* YRbS₂ in #166: r2SCAN lattice parameter along the a axis 4.066 Å, unit-cell edge length c 22.97 Å; vs observed: a = 4.044 Å (X-ray diffraction)
* Pd4SiP in I41/amd: r2SCAN lattice parameter along the a axis 5.690 Å, unit-cell edge length c 11.39 Å, ρ 8.727 g/cm3, average nearest-neighbor distance 2.463 Å, closest atom–atom distance 2.462 Å
* Sc₅CCl₈ in #12: r2SCAN lattice parameter along the a axis 18.00 Å, b-axis lattice constant 3.531 Å, unit-cell edge length c 12.13 Å
* MnFeSi2 in P4/mmm, Ru substituting for Fe, 1 in 8: r2SCAN lattice parameter along the a axis 3.907 Å, unit-cell edge length c 2.751 Å, average of the 8 shortest interatomic distances from the doping site 2.450 Å, change in cell volume per atom 1.625 %
* ordered Mg₀.₂₅Cd₀.₅Zn₀.₂₅O in #12: HSE06 lattice parameter along the a axis 10.62 Å, b-axis lattice constant 3.152 Å, unit-cell edge length c 5.457 Å
* Hf2Ni2AlSb in I-42d: HSE06 lattice parameter along the a axis 5.980 Å, unit-cell edge length c 11.96 Å, ρ 9.673 g/cm3, average nearest-neighbor distance 2.556 Å, Sb–neighbour distance averaged over the 4 closest atoms 2.597 Å
* VZrI₆ in #162, Se on the I site (Se(I)), 1 in 18: r2SCAN+D3(BJ) (remark: not the ground state) lattice parameter along the a axis 7.190 Å, unit-cell edge length c 6.715 Å, average of the 2 shortest interatomic distances from the doping site 2.483 Å, change in cell volume per atom -1.346 %
* Cs₂P₂MnSe₆ in #14, As on the Se site (As(Se)) (site 2 of 3), 8.33% As: r2SCAN lattice parameter along the a axis 6.510 Å, b-axis lattice constant 13.22 Å, unit-cell edge length c 9.963 Å, ⟨dNN⟩ at the dopant site 2.192 Å, change in cell volume per atom 0.181 %
* FeLa₂LiO₆ in #148, Rh on the Fe site (Rh(Fe)), 1 in 4: r2SCAN (remark: not the ground state) lattice parameter along the a axis 5.485 Å, unit-cell edge length c 13.13 Å, average of the 6 shortest interatomic distances from the doping site 1.939 Å, change in cell volume per atom 1.727 %
* tetragonal PbTiO3 in P4mm: r2SCAN lattice parameter along the a axis 3.868 Å, unit-cell edge length c 4.357 Å; vs observed: a = 3.899, c = 4.153 Å (tetragonal perovskite)
* Ni7Si3 in C2/m: r2SCAN lattice parameter along the a axis 12.27 Å, b-axis lattice constant 3.641 Å, unit-cell edge length c 4.883 Å, ρ 7.758 g/cm3, average nearest-neighbor distance 2.300 Å, ∠(a, c) of the conventional cell 103.7 deg
* Zn₄Mg₄Ba₃ in #121: r2SCAN lattice parameter along the a axis 8.632 Å, unit-cell edge length c 8.627 Å
* GaIn₅As₂Sb₄ in #6, Ge on the Sb site (Ge(Sb)) (site 4 of 4), 1 in 8: r2SCAN lattice parameter along the a axis 7.075 Å, b-axis lattice constant 4.060 Å, unit-cell edge length c 10.58 Å, average of the 6 shortest interatomic distances from the doping site 2.903 Å, change in cell volume per atom -1.543 %
* Sc₄AsS₂ in #11, Ge on the As site (Ge(As)), 1 in 4: r2SCAN lattice parameter along the a axis 3.706 Å, b-axis lattice constant 12.19 Å, unit-cell edge length c 6.258 Å, average of the 6 shortest interatomic distances from the doping site 2.787 Å, change in cell volume per atom 0.470 %
* Cs2PtF6 in P-3m1: HSE06 lattice parameter along the a axis 6.288 Å, unit-cell edge length c 5.132 Å, ρ 5.433 g/cm3, average nearest-neighbor distance 2.220 Å, closest atom–atom distance 1.946 Å; vs observed: a = 6.22, c = 5.01 Å (trigonal)
* L12 Ir₃Sc in #221: r2SCAN lattice parameter along the a axis 3.918 Å
* Cu₂GeTe₃ in #44: r2SCAN lattice parameter along the a axis 4.289 Å, b-axis lattice constant 12.65 Å, unit-cell edge length c 5.931 Å, ρ 6.013 g/cm3, average nearest-neighbor distance 2.566 Å, closest atom–atom distance 2.554 Å; vs observed: a = 4.212 Å (X-ray powder diffraction, on the paper's own axes); Cu2GeTe3 (phase not stated): density 5.92 g/cm³
* SrAu2ZnSn in I-4m2: r2SCAN lattice parameter along the a axis 4.471 Å, unit-cell edge length c 11.63 Å, ρ 9.507 g/cm3, average nearest-neighbor distance 2.858 Å, closest atom–atom distance 2.711 Å
* RuY₃O₆ in #148: PBEsol lattice parameter along the a axis 9.683 Å, unit-cell edge length c 9.425 Å
* PtRb₂Te₂ in #12: r2SCAN lattice parameter along the a axis 9.107 Å, b-axis lattice constant 10.77 Å, unit-cell edge length c 4.019 Å
* In₂AgTe₃I in #8, Cl on the Te site (Cl(Te)) (next to 3 In), 16.7% Cl: r2SCAN lattice parameter along the a axis 14.56 Å, b-axis lattice constant 4.550 Å, unit-cell edge length c 7.974 Å, average of the 3 shortest interatomic distances from the doping site 2.784 Å, change in cell volume per atom -0.700 %
* AlIr₂NbSr in #119: r2SCAN lattice parameter along the a axis 4.258 Å, unit-cell edge length c 11.08 Å
* ZnPt₅Mn₂ in #55: r2SCAN lattice parameter along the a axis 5.470 Å, b-axis lattice constant 10.91 Å, unit-cell edge length c 3.949 Å, ρ 16.21 g/cm3, average nearest-neighbor distance 2.676 Å, closest atom–atom distance 2.643 Å
* Sc3InN4 in I4/mmm: r2SCAN lattice parameter along the a axis 4.548 Å, unit-cell edge length c 9.120 Å
* Ni₂Si in #189, Al on the Si site (Al(Si)) (11-fold site), 1 in 9: r2SCAN lattice parameter along the a axis 6.401 Å, unit-cell edge length c 2.734 Å, average of the 11 shortest interatomic distances from the doping site 2.487 Å, change in cell volume per atom 0.733 %
* AuPdSrAs₂, (100)-cut slab, about 9 Å thick (on the ordered crystal's own axes): PBEsol lattice parameter along the a axis 4.461 Å, b-axis lattice constant 10.23 Å, average nearest-neighbor distance 2.651 Å, geometric thickness (center to center of the outermost atoms) 6.875 Å
* ordered Sn₀.₅Ge₂.₅C in #8, Al on the C site (Al(C)) (next to 2 Ge and 2 Sn), 1 in 8: r2SCAN lattice parameter along the a axis 12.29 Å, b-axis lattice constant 3.746 Å, unit-cell edge length c 6.595 Å, average of the 4 shortest interatomic distances from the doping site 2.454 Å, change in cell volume per atom 4.593 %
* YSc4N5 in I4/m: r2SCAN lattice parameter along the a axis 7.258 Å, unit-cell edge length c 4.609 Å, ρ 4.634 g/cm3, average nearest-neighbor distance 2.230 Å, closest atom–atom distance 2.211 Å
* In5Ga3Te2Se6 in P1, Pb substituting for In (site 1 of 5), 1 in 10: r2SCAN+D3(BJ) lattice parameter along the a axis 4.030 Å, b-axis lattice constant 8.765 Å, unit-cell edge length c 13.87 Å, average of the 4 shortest interatomic distances from the doping site 2.852 Å, change in cell volume per atom 1.157 %
* CoFeAs in #157: r2SCAN lattice parameter along the a axis 6.018 Å, unit-cell edge length c 3.577 Å
* ReIn₆O₁₂ in #148: r2SCAN lattice parameter along the a axis 9.528 Å, unit-cell edge length c 8.928 Å; vs observed: a = 9.492, c = 8.933 Å (single crystal, single-crystal X-ray diffraction)
* Bi₂Sn₄Cu₅Au in #156, Sb on the Bi site (Sb(Bi)) (next to 6 Cu), 1 in 6: r2SCAN lattice parameter along the a axis 4.256 Å, unit-cell edge length c 15.45 Å, average of the 6 shortest interatomic distances from the doping site 2.697 Å, change in cell volume per atom -0.602 %